Calculated properties

Mg3B4H2 [P-3m1], spin-orbit: if heavy / r2SCAN with the coupling to phonons / electronic heat capacity coefficient calculated with r2SCAN, after any correction for spin-orbit interaction 6.94 mJ/(mol K²)
LaPd4Ag(221) surface [No. 65] / DFT-r2SCAN / surface energy γ 1.28 J m-2
Ca2Y6SbSe7 [No. 225] / r2SCAN, from the optical spectrum / Drude plasma frequency 3.34 eV
Sc4O5F2 [I4cm], (101) surface / DFT-r2SCAN / surface energy γ 1.17 J m-2
Sc2PtB3C3Bi(01-18) surface [No. 146] / DFT-r2SCAN / surface energy γ 1.60 J m-2
Al3Se4 [P-3m1] / r2SCAN+rVV10 / 633 nm reflectivity contrast between light polarizations 7 points
HgMoAs2Se2 [P3m1] / r2SCAN+rVV10 / E_form -0.33 eV per atom
SmN [P63mc] / DFT-r2SCAN (remark: 4f levels left out) / computed electronic band gap 1.29 eV [experiment: SmN (Fm-3m): optical gap 1.3 eV (give or take 0.1, at an unstated temperature, by optical reflection and transmission, on a polycrystalline film)]
ZnTi6N4 [No. 63] / phonons alone in r2SCAN, at 300 K / electron MFP at 300 K from r²SCAN 3.9 nm
MgIr2O6 [No. 150] / DFT-r2SCAN / maximum local magnetic moment 0.53 μ_B / volume magnetization μ_0M 0.00 T / magnitude of the spin polarisation P at the Fermi energy 0.00 % / magnetic energy difference ΔE = E_other − E_FM (lowest-energy other order) -14 meV per magnetic atom
ZnSi2S [No. 160] / r2SCAN+rVV10 / E_form -0.37 eV per atom
ZrW2O8 (zirconium tungstate) [No. 15] / vdW-DF3-opt2 / crystallographic density D_x 7.02 g/cm^3 / energy relative to the most stable decomposition products 71 meV atom⁻¹ [experiment: ZrW2O8 (cubic, ordered, P213): density 5.0345 g/cm³ (0.3 K)]